{"compound": "SnIn3Au2", "space_group": "R-3m", "system": "R-3m atomic arrangement with 50% mixed pairs", "method": "PET-OMAD-S (machine-learned potential)", "formation energy from the elements [eV/atom]": -0.22}
{"compound": "ZnSn2O3", "space_group": "Cmm2", "system": "at p = 6 GPa", "method": "r2SCAN+D3(BJ)", "maximum distance from Sn to its first-shell neighbors [Å]": 2.180, "volume strain εV [%]": -12.87}
{"compound": "3R-tungsten(IV) sulfide", "experiment": "volume = 17.74 Å³/atom (diffraction)", "method": "LDA", "mean atomic volume [Å³ per atom]": 16.9}
{"compound": "InAlO3", "space_group": "R3", "method": "GLLB-SC", "electron band mass [m_e]": 0.35}